Calculations on Al₅PAs₄ (I-4) ((001) biaxial strain, ε∥ = -4.5%, ε⊥ = 0) with HSE06@PBE yield a theoretical Eg of 1.8 eV. Calculations on Sc2GaN3 (Immm) with HSE06 yield a theoretical min. direct gap of 2.861 eV. With AM05, we obtain for GaBN₂ (P-4m2) an atomic volume of 8 Å^3/atom. Calculations on cubic BaTiO₃ (biaxial ε∥ = -2%, (111) plane) with PBE yield a lattice constant a of 3.994 Å, a ρ of 6.081 g/cm3, a mean nearest-neighbor separation of 2.157 Å, a shortest Ba nearest-neighbour distance of 2.795 Å, a maximum first-shell Ba–neighbour separation r_max of 2.853 Å and a relative change in the (111) interplanar spacing of 1.064 %. Experiment gives unstrained BaTiO3 (cubic, Pm-3m) a density of 6.02 g/cm³. Experiment gives unstrained BaTiO3 (perovskite, Pm-3m) a = 4.012 Å. Calculations on TeMoO₆ (P4/n) (lattice parameters set to WMoO₆ values) with HSE06 yield a theoretical Eg of 1.7 eV. Calculations on CeRu2Si2 (I4/mmm) with PBEsol yield a density of states within about 0.2 eV of the Fermi energy of 1.127 states/eV per atom, a spin polarization ratio near the Fermi energy of 21.53 % and a largest local spin magnetic moment μ_spin of 0.227 Bohr magnetons. Calculations on MgGeO₃ (R32) with rigid-ion Morse (force field) yield a Voigt–Reuss–Hill shear modulus of 96.61 GPa, a Young's modulus E in the Hill approximation of 249.1 GPa, a C11 of 326.7 GPa, a C12 of 139.2 GPa, a C13 of 110.8 GPa and a C33 of 401.5 GPa. Calculations on In3Cu3Sb2 (Pmm2) with PBE yield an atomic volume of 23 Å^3/atom. With GFN1-xTB (tight binding), we obtain for Al₄P₃As (Amm2) (remark: without LO-TO splitting) a highest Γ-point phonon frequency of 385 cm⁻¹. With LDA, we obtain for B1 HfC (shear strain of +2.25% between the [001] and [110] directions) a mean nearest-neighbor separation of 2.289 Å, a shortest Hf nearest-neighbour distance of 2.289 Å and a maximum first-shell Hf–neighbour separation r_max of 2.289 Å. Calculations on MnNi₃O₄ (P2/m) ((001) biaxial strain, ε∥ = +2%, ε⊥ = 0) with PBEsol yield a net magnetic moment μ of 0.0 μB per atom. With LDA (VWN), we obtain for CePd2Si2 (I4/mmm) (-2.4% biaxial strain in the (001) plane) a DOS at EF of 1.245 states/eV per atom. Calculations on In2GaAlP4 (P-4m2) (+1% biaxial strain in the (001) plane, other dimensions held) with LDA yield an electron effective mass m* of 0.10 m0. With PBE, we obtain for SrNi5As3 (Cmcm) an atomic volume of 15 Å^3/atom. Calculations on alpha-PbO2-type SnO2 (Pbcn) with PBE yield an electron effective mass m* of 0.16 m0. When SnO2 (P42/mnm) is measured, the electron mass is 0.3 m_e (density-of-states). With LDA, we obtain for anti-CdCl2-type Cs₂O (R-3m) (biaxial ε∥ = +2.4%, (0001) plane) an atomic volume of 31 Å^3/atom. Experimentally, unstrained Cs2O (R-3m) has a volume of 33.10 Å³/atom (diffraction). Calculations on HfZrTiN₃ (C2/m) with PET-OMat-S (machine-learned potential) yield a bulk modulus of 236 GPa. With GFN1-xTB (tight binding), we obtain for NbSi₄C₃Ge₂ (P3m1) a density of states within about 0.2 eV of the Fermi energy of 0.534 states/eV per atom. With r²SCAN+D3(BJ), we obtain for red HgI₂ a C13 of 10.57 GPa, a C33 of 14.79 GPa, a C44 of 6.25 GPa and a VRH Poisson's ratio of 0.327. Experiment gives it a Poisson's ratio of 0.328 (tetragonal, 293 K, Hill average of single-crystal elastic constants, ultrasonic pulse). With PBEsol, we obtain for Pd₂In₃ (P-3m1) a lattice constant a of 4.519 Å, a c-axis length of 5.527 Å, a ρ of 9.466 g/cm3 and a mean nearest-neighbor separation of 2.736 Å. Experiment gives it a = 4.535, c = 5.512 Å (D5_13). With PBE, we obtain for Li₂HfWO₆ (R3) a bulk modulus of 120 GPa. With PBE+D3(BJ), we obtain for Ba₂CdSnH₈ (P4mm) (biaxial ε∥ = -1%, (001) plane) a density of states within about 0.4 eV of the Fermi energy of 0.073 states/eV per atom, a strain energy of 0.777 meV per atom and an avg. in-plane stress (+ = tension) of -0.757 GPa. Calculations on Pt₂Ir₂SiGe₃ (Pm) (lattice parameters set to Pt₂Ni₂SiGe₃ values) with r²SCAN yield a density of states within about 0.2 eV of the Fermi energy of 0.128 states/eV per atom. With PBEsol, we obtain for Na₃As (Fm-3m) (uniaxial strain ε = -0.5% along [110]) a ρ of 2.706 g/cm3, a mean nearest-neighbor separation of 3.058 Å, a shortest As nearest-neighbour distance of 3.057 Å, a maximum first-shell As–neighbour separation r_max of 3.065 Å and a mean lateral strain ε_lat of 0.161 %. Experiment gives unstrained Na3As (Na3As type, P63/mmc) a density of 2.37 g/cm³ (X-ray density).